DFT results

We ran MACE-MPA-0 (machine-learned potential) on TiRuFeGe in F-43m and found that its volume per atom is 13.1 Å3/atom.
When La2CoSn in Pnma is calculated with DFT-PBEsol, the volume per atom is 26.7 Å3/atom.
When Li4PtO4 in I4/m is calculated with DFT (LDA) (remark: doubtful: it relaxed to a cell whose proportions differ from the given one's by over 8%), the volume per atom is 9.0 Å3/atom.
Experiment gives TiC (Fm-3m) at ambient pressure a volume of 10.13 Å³/atom (diffraction). When TiC (titanium monocarbide) in P6_3/mmc (at 6 GPa) is calculated with SCAN, the volume per atom is 10.5 Å3/atom.
Experiment gives unstrained MgAu2Ga (P63/mmc) a volume of 17.91 Å³/atom (297 K, diffraction). We ran mBEEF on MgAu2Ga in Fm-3m (+2.4% biaxial strain in the (001) plane) and found that its volume per atom is 16.3 Å3/atom.
When TaNb6 in I4/mmm is calculated with PET-MAD-S 1.6 (machine-learned potential), the volume per atom is 18.2 Å3/atom.
We ran PET-OMat-S (machine-learned potential) on Pb2Sn2MgS5 in R3m and found that its volume per atom is 24.3 Å3/atom.
We ran DFT-r2SCAN on IrCr2PO8 in Cmmm (remark: doubtful) and found that its volume per atom is 9.4 Å3/atom.